Calculated properties

Fe₆GaSi (P4/mmm) by DFT (r2SCAN) → density of states within about 0.4 eV of the Fermi level 0.728 states/eV per atom, spin polarisation near the Fermi level -43.99 %, largest spin moment on one atom 2.580 μB
WMo₉Ge₆ (C2), Pb substituting for Mo (6-fold site), sublattice concentration 1/18 by DFT-PBEsol → density of states within about 0.4 eV of the Fermi level 0.753 states/eV per atom
Mg3Zr2Ga3 (Pmmm), Ag substituting for Mg (site 1 of 3), 1 in 12 by hybrid DFT (HSE06) → density of states within about 0.4 eV of the Fermi level 0.282 states/eV per atom
Au₈Sn (I4/mmm) by WC → density of states within about 0.4 eV of the Fermi level 0.307 states/eV per atom
La₃GeS₂ (P3̄m1) by AM05 → density of states within about 0.4 eV of the Fermi level 0.559 states/eV per atom
BaIn₄Ge₂ (P4₂/mnm) by r²SCAN+SOC → density of states within about 0.4 eV of the Fermi level 0.449 states/eV per atom
Sc4Ir2Pt (R-3m), neutral Sc vacancy (11-fold site), 28-atom cell by hybrid DFT (HSE06) → density of states within about 0.4 eV of the Fermi level 0.465 states/eV per atom
Zr₂Cu₂Ga₃ (P2₁/m), neutral Ga vacancy (3-fold site), 28 atoms/cell by DFT-PBEsol → density of states within about 0.4 eV of the Fermi level 0.500 states/eV per atom
L21 TiCo₂Al by AM05 → density of states within about 0.4 eV of the Fermi level 0.704 states/eV per atom, spin polarisation near the Fermi level 19.20 %, largest spin moment on one atom 0.398 μB [expt.: ordered moment = 0.35 μB (for Co)]
SrHfPd₂ (P4/mmm), neutral Sr-on-Pd antisite defect, 32 atoms/cell by DFT (r2SCAN) → density of states within about 0.4 eV of the Fermi level 0.588 states/eV per atom
PtCu₆ (P1̄) by DFT-PBEsol → density of states within about 0.4 eV of the Fermi level 0.353 states/eV per atom
Sc₆HfZr (Pmm2) by WC → density of states within about 0.4 eV of the Fermi level 1.547 states/eV per atom
BaAgIn₆ (P4/mmm) by DFT (r2SCAN) → density of states within about 0.4 eV of the Fermi level 0.316 states/eV per atom
CrPd₁₄Te (P4/mmm), neutral Pd vacancy (site 1 of 5), 32 atoms/cell by DFT-PBEsol → density of states within about 0.4 eV of the Fermi level 1.230 states/eV per atom, spin polarisation near the Fermi level 17.24 %, largest spin moment on one atom 2.951 μB
MgPd14In (P4/mmm), neutral In-on-Pd antisite (site 4 of 5), 32-atom cell by hybrid DFT (HSE06) → density of states within about 0.4 eV of the Fermi level 0.686 states/eV per atom
Sr2Pt6BSb (R-3m), C substituting for B, 1 in 4 by hybrid DFT (HSE06) (remark: doubtful) → density of states within about 0.4 eV of the Fermi level 0.267 states/eV per atom
Hf₂ZrTiTe₈, neutral Hf vacancy in a sheet, 36 atoms/cell by hybrid DFT (HSE06) → density of states within about 0.4 eV of the Fermi level 0.275 states/eV per atom
V₂Al₃ (P4/m), In substituting for Al (next to 6 Al and 6 V), sublattice concentration 1/18 by DFT (r2SCAN) → density of states within about 0.4 eV of the Fermi level 0.646 states/eV per atom
In₃Ga₃N₄As₂ (P3m1), neutral In vacancy (site 2 of 3), 36 atoms/cell by DFT (r2SCAN) → density of states within about 0.4 eV of the Fermi level 0.111 states/eV per atom
Mg₅AgZn₂ (Fmmm) by AM05 → density of states within about 0.4 eV of the Fermi level 0.315 states/eV per atom
BaAu₂GaGe (Cmme), In substituting for Ga, sublattice concentration 1/6 by hybrid DFT (HSE06) → density of states within about 0.4 eV of the Fermi level 0.414 states/eV per atom
Ba₄Zn₃Ge (Pmm2) by hybrid DFT (HSE06) → density of states within about 0.4 eV of the Fermi level 0.763 states/eV per atom
YbNi₄Cd (F4̄3m), Cu substituting for Ni, sublattice concentration 1/16 by hybrid DFT (HSE06) → density of states within about 0.4 eV of the Fermi level 0.391 states/eV per atom, spin polarisation near the Fermi level -40.87 %, largest spin moment on one atom 0.746 μB
T′-La₂CuO₄, Ge substituting for O (6-fold site), sublattice concentration 1/20 by DFT (r2SCAN) → density of states within about 0.4 eV of the Fermi level 0.142 states/eV per atom
Sc₅Pd₄Si₆ (C2/m), W substituting for Sc (12-fold site), sublattice concentration 1/10 by hybrid DFT (HSE06) → density of states within about 0.4 eV of the Fermi level 0.297 states/eV per atom
Sr₂Rh₅Ge₄ (Fmmm), neutral Ge-on-Rh antisite defect (site 3 of 3), 33 atoms/cell by r²SCAN+SOC → density of states within about 0.4 eV of the Fermi level 0.383 states/eV per atom
Sc3GeS2 (P-3m1) by DFT (r2SCAN) → density of states within about 0.4 eV of the Fermi level 0.389 states/eV per atom
Fe₂B₃ (P6₃/mmc) by AM05 → density of states within about 0.4 eV of the Fermi level 0.380 states/eV per atom
Na₆FeS₄ (P6₃mc), Sb substituting for Fe, sublattice concentration 1/4 by SOGGA → density of states within about 0.4 eV of the Fermi level 0.278 states/eV per atom, spin polarisation near the Fermi level -84.51 %, net spin moment of the cell 11.02 μB, largest spin moment on one atom 3.031 μB
MoSi₂ (Pnma), Al substituting for Si (10-fold site), sublattice concentration 1/16 by optB86b-vdW → density of states within about 0.4 eV of the Fermi level 0.169 states/eV per atom
Nb₃Mo₃PtAl (R3), neutral Pt vacancy, 32 atoms/cell by DFT-PBEsol → density of states within about 0.4 eV of the Fermi level 0.992 states/eV per atom
Cu₂BiO₄ (C2/c), Pb substituting for Bi, sublattice concentration 1/4 by r²SCAN+rVV10 → density of states within about 0.4 eV of the Fermi level 0.320 states/eV per atom, spin polarisation near the Fermi level -2.09 %, net spin moment of the cell 0.950 μB, largest spin moment on one atom 0.530 μB